DFT results

At the PBE level, La₂ZnTi₃O₁₀ (I4̄m2) (-0.5% biaxial strain in the (001) plane) shows an average volume per atom of 12.6 Å³/atom.

According to SCAN, a 2D form of SiPS₃ has an E_vac − E_VBM of 5.67 eV.

Measurements on HgTe (F-43m) find a Poisson's ratio of 0.344 (isotropic average of measured elastic constants) and a longitudinal speed of sound of 2.76 km/s (298 K). Measurements on HgTe (cubic, F-43m) find a Debye temperature of 143 K. At the PBEsol level, cinnabar HgTe shows an elastic constant C33 of 56.34 GPa, an elastic constant C44 of 18.32 GPa, a Hill-averaged Poisson ratio of 0.296, a polycrystalline longitudinal sound velocity of 2.380 km s⁻¹, a transverse sound velocity vt of the polycrystalline aggregate of 1.282 km s⁻¹ and an elastic Debye temperature θD of 137.2 K.

At the r2SCAN level, CaPbZr₂S₆ (Pmm2) (remark: doubtful: it relaxed to a cell whose proportions differ from the given one's by over 8%) shows a me* of 0.45 mₑ.

At the LDA level, AgBiF₄ (Cmmm) shows an E_form of -1.93 eV per atom.

In the lab, TiO2 (P42/mnm) shows a smallest direct gap of 3.2 eV (rutile). According to PBE+U, rutile TiO2 (P42/mnm) has a calculated Eg (direct) of 2.035 eV.

At the PET-OMAD-S (machine-learned potential) level, PdNiGeSi (Pmn2₁) (+4.5% biaxial strain in the (001) plane) shows an energy difference ΔE with respect to the unstrained lattice of 31.62 meV/atom and a mean in-plane stress σ∥ (positive = tensile) of 7.530 GPa.

At the PBE level, In₃NPAs (P3m1) (+0.75% uniaxial strain along [0001]) shows a lattice parameter a of 4.034 Å, a lattice parameter c of 10.14 Å, a volumetric mass density of 5.399 g/cm^3, a mean nearest-neighbor separation of 2.400 Å, a minimum first-shell distance around N of 2.178 Å and a maximum distance from N to its first-shell neighbors of 2.396 Å.

According to PBE, ordered Mg₀.₅Zn₀.₅In₂N₂F₂ (F4̄3m) has an E_form of -0.79 eV per atom.

In the lab, MnB2 (P6/mmm) shows an ordered moment of 2.6 μB (powder, for Mn, neutron diffraction). At the LDA level, MnB₂ (P6/mmm) shows an electronic density of states near the Fermi level (within about 0.4 eV) of 0.337 states/eV per atom and a largest local spin magnetic moment μ_spin of 1.970 μ_B.

According to PBEsol, Ga6Al2PAs7 (P3m1) has a direction-averaged hole mass mh (harmonic mean) of 0.148 mₑ.

At the r2SCAN+rVV10 level, a 2D form of TaMo₃S₈ shows an electronic density of states near the Fermi level (within about 0.2 eV) of 0.242 states/eV per atom.

According to PET-MAD-S 1.6 (machine-learned potential), Na₂AuAlCl₆ (P4/mmm) has an average volume per atom of 25.5 Å³/atom.

At the PET-OMat-S (machine-learned potential) level, CuAuSn8 (C222) (remark: without LO-TO splitting) shows a highest optical phonon frequency at Γ of 151 cm⁻¹.

According to PBE, Li2AgNbO4 (P-6m2) has an electronic density of states near the Fermi level (within about 0.2 eV) of 0.187 states/eV per atom.

At the r2SCAN level, cubic MgPb₂TeO₆ (+1.5% biaxial strain in the (001) plane, other dimensions held) (remark: doubtful) shows a direction-averaged hole mass mh (harmonic mean) of 1.552 mₑ.

According to PBE, MnCo₂Ni (Pmm2) has an E_form of 0.05 eV per atom.

At the PBEsol level, Li2AgHF2 (P-3m1) (+1.5% biaxial strain in the (0001) plane) shows an average volume per atom of 10.1 Å³/atom.

At the PET-MAD-S 1.6 (machine-learned potential) level, CuBi (P6₃/mmc) (+1.2% uniaxial strain along [1-100]) (remark: without LO-TO splitting) shows a highest optical phonon frequency at Γ of 182 cm⁻¹.

At the B3LYP level, YScN₂ (P3m1) (remark: doubtful: the step to a band edge, which was taken from another method's bands, may not hold here) shows a calculated energy gap of 1.32 eV.

According to r2SCAN+rVV10, Mn2FeNbO6 (R3) (remark: not the ground state) has a net spin moment of 1.10 Bohr magnetons per atom.

Experimentally, SrTiO3 (Pm-3m) has a smallest direct gap of 3.85 eV (spectroscopic ellipsometry at room temperature). At the HSE06 level, SrTiO₃ (R3m) shows a calculated Eg (direct) of 3.768 eV.

According to PBE, Ge3Si (P3m1) has a lowest Γ-point phonon frequency excluding acoustic modes (imaginary reported as negative) of 61.50 cm⁻¹.

At the CHGNet 0.3.0 (machine-learned potential) level, WNbO₄ (Pmmm) (remark: doubtful: it relaxed to a cell whose proportions differ from the given one's by over 8%) shows an average volume per atom of 12.5 Å³/atom.

According to LDA, ordered Zr₀.₅Ti₀.₅Si (Pmmm) (at 6 GPa) (remark: doubtful: the k-mesh, or the interpolation on it, may be too coarse) has an electronic density of states near the Fermi level (within about 0.2 eV) of 0.487 states/eV per atom and a ⟨vF⟩ of 5.034 10⁵ m/s.

At the PBE+D3(BJ) level, ordered Ge₀.₇₅Si₀.₂₅O₂ (P2/m) (+2.4% biaxial strain in the (010) plane, other dimensions held) shows a calculated energy gap of 1.69 eV.

According to HSE06@PBE, SnGe2Si3N8 (Pm) has a calculated Eg (direct) of 3.807 eV.

At the PBE+D3(BJ) level, InBNAs (P6̄m2) shows a volumetric mass density of 4.957 g/cm^3, a mean nearest-neighbor separation of 2.011 Å, a lattice parameter a of 3.483 Å, a lattice parameter c of 6.840 Å and a mean bond length between the In site and its 3 nearest neighbours of 2.011 Å.

According to PBEsol, Be₁₂Pt (I4/mmm) has a calculated energy gap of 0.00 eV.

At the WC level, layered alpha-LiAlO₂ (+0.5% biaxial strain in the (0001) plane) (remark: without LO-TO splitting) shows a highest optical phonon frequency at Γ of 718 cm⁻¹.

According to PBE, CoNiCu (P3m1) (-0.8% uniaxial strain along [11-20]) has an average lateral strain of 0.236 %.

According to r2SCAN, a 2D form of PdNb₂Te₆ (-1.5% biaxial strain in its plane) has an electronic density of states near the Fermi level (within about 0.2 eV) of 0.252 states/eV per atom, an energy difference ΔE with respect to the unstrained lattice of 4.182 meV/atom and an avg. in-plane σ2D (tension > 0) of -1.024 N/m.